PBE+D4 run on ordered Mg0.6Zn0.4O [C2/m, monoclinic], +0.8% biaxial strain in the (001) plane finished: calculated band-gap energy = 2.25 eV
DFT-PBE run on Cd2Se2SnTe [Immm, orthorhombic], on the lattice of SnGe2Se2Te finished: DOS near E_F (about ±0.2 eV) = 0.203 states/eV per atom
DFT-r2SCAN run on Cl6CsHfRb [F-43m, cubic] (remark: doubtful) finished: CBM effective mass = 2.22 m_e
HSE06@PBE run on Pb2AsTaO6 [Amm2] finished: calculated band-gap energy = 1.49 eV
DFT-PBEsol run on O6SnSrTi2 [I-42m, tetragonal] finished: calculated direct band gap = 1.217 eV
DFT-PBE run on Fe5Ni2Pt3 [P4/mmm, tetragonal], -0.75% uniaxial strain along [100] finished: DOS near E_F (about ±0.2 eV) = 0.658 states/eV per atom, spin polarization near the Fermi level = -48.46 %, largest atomic spin magnetic moment = 2.885 μ_B
PBE+D3 run on ordered In0.125Ga0.875Se0.5S0.5 [Cm, monoclinic], +2% uniaxial strain along [010], other dimensions held finished: energy relative to the unstrained structure = 2.584 meV atom⁻¹, σ_uniaxial (tensile > 0) = 1.693 GPa
PBEsol0 run on wurtzite InSb [P6_3mc, hexagonal], +1.6% biaxial strain in the (0001) plane finished: calculated band-gap energy = 0.60 eV; vs experiment: unstrained InSb (F-43m): band gap = 0.17 eV (298 K)
DFT-PBE run on CrInO3 [Pna2_1, orthorhombic] finished: CBM effective mass = 0.35 m_e
DFT-PBE run on fcc Ir finished: DOS near E_F (about ±0.2 eV) = 0.949 states/eV per atom, Fermi velocity averaged over the Fermi surface = 7.679 10⁵ m/s, G_Hill = 219.7 GPa, modulus of elasticity (Hill average) = 545.4 GPa, elastic stiffness constant C11 = 589.5 GPa, elastic stiffness constant C12 = 232.2 GPa; vs experiment: shear modulus = 208 GPa (293 K), Young's modulus = 517 GPa, C11 = 580 GPa (single crystal, 300 K), C12 = 242 GPa (single crystal, 300 K)
DFT-PBEsol run on AgF4Fe [Cmmm, orthorhombic], -1.5% uniaxial strain along [100] finished: d_max from Fe to its first coordination shell = 2.018 Å, strain averaged over the two transverse directions = 0.520 %
PET-MAD-S 1.6 (machine-learned potential) run on FeLiP [P4/nmm, tetragonal], +1.5% uniaxial strain along [001] (remark: without LO-TO splitting) finished: highest Γ-point phonon frequency = 410 cm^-1
revPBE run on InN4Sc2Y [Cccm, orthorhombic] (remark: doubtful: it includes the strain energy of another functional's geometry) finished: ΔE vs. I-4m2 order = -7.452 meV atom⁻¹
PET-OMat-S (machine-learned potential) run on TiSiC2 [R3m] (remark: without LO-TO splitting) finished: highest Γ-point phonon frequency = 734 cm^-1
DFT-r2SCAN run on ordered Cd0.5Hg0.5Se [P-4m2, tetragonal] (remark: doubtful: the gap is so narrow that the bands may be crossed or inverted) finished: calculated direct band gap = 0.133 eV
DFT-PBE run on TiTaNbCo9 [P4mm] finished: unit-cell edge length a = 3.615 Å, lattice parameter c = 10.82 Å, density ρ = 10.01 g/cm3, average nearest-neighbor distance = 2.541 Å, shortest Co–neighbor distance in the first coordination shell = 2.525 Å, d_max from Co to its first coordination shell = 2.577 Å
DFT-r2SCAN run on O6Si2Sn [C2, monoclinic] finished: unit-cell edge length a = 9.219 Å, lattice parameter b = 4.839 Å, lattice parameter c = 5.668 Å, density ρ = 3.558 g/cm3, average nearest-neighbor distance = 1.653 Å, cell angle beta (conventional cell) = 90.56 degrees
PET-MAD-S 1.6 (machine-learned potential) run on AgAlCd2 [F-43m, cubic] (remark: doubtful: the cell is unstable against strain in DFT) finished: elastic stiffness constant C11 = 50.79 GPa, elastic stiffness constant C12 = 77.91 GPa, elastic stiffness constant C44 = 2.15 GPa
PET-OMAD-S+D3(BJ) (machine-learned potential) run on CdMg3O4 [Amm2] finished: V/N = 13.2 Å^3/atom
DFT-PBE run on O2Ti (anatase), at 12 GPa finished: V/N = 11.0 Å^3/atom; vs experiment: O2Ti (I41/amd) at ambient pressure: volume = 12.01 Å³/atom (diffraction)
HSE06+D3(BJ)-ATM run on B5AlN6 [P3m1] finished: calculated direct band gap = 6.029 eV
DFT-r2SCAN run on ordered Sc0.4Al0.2Ga0.4N [R3m, rhombohedral] finished: E_form = -1.21 eV atom⁻¹
DFT-PBEsol run on rutile O2V, started as P21/c finished: net magnetic moment μ = 0.33 Bohr magnetons per atom
DFT-PBEsol run on GeNiPtSi [Pmn2_1, orthorhombic], +0.8% uniaxial strain along [001] finished: DOS near E_F (about ±0.2 eV) = 0.272 states/eV per atom, energy relative to the unstrained structure = 0.445 meV atom⁻¹, σ_uniaxial (tensile > 0) = 1.224 GPa
DFT-PBE run on Fe2Mn2Ni [Fmm2, orthorhombic] finished: V/N = 11.3 Å^3/atom
DFT-r2SCAN run on SnTe6TiW [Cm, monoclinic] (remark: doubtful: it includes the strain energy of another functional's geometry) finished: E_form = -0.28 eV atom⁻¹
DFT-PBEsol run on α-MoB2 [P6/mmm], -2% biaxial strain in the (0001) plane finished: (0001) out-of-plane strain = 2.075 %
SevenNet-l3i5 (machine-learned potential) run on Cl6CsRbSn [F-43m, cubic] finished: V/N = 32.9 Å^3/atom
DFT-PBE run on ReSSe, 2D form finished: DOS near E_F (about ±0.2 eV) = 0.770 states/eV per atom, in-plane ⟨Y_2D⟩ = 76.53 N/m
DFT-PBE run on ordered Sn0.5Ge0.5Se0.5Te0.5 [P4/mmm, tetragonal] (remark: doubtful: it includes the strain energy of another functional's geometry) finished: E_form = -0.16 eV atom⁻¹
r2SCAN+D3(BJ) run on W2SSe3 [P-3m1] finished: V/N = 19.8 Å^3/atom
PET-OMat-S (machine-learned potential) run on NiO6Ta2 [P-1, triclinic], +2% biaxial strain in the (001) plane, other dimensions held finished: energy relative to the unstrained structure = 5.224 meV atom⁻¹, mean in-plane stress σ_∥ (positive = tensile) = 2.922 GPa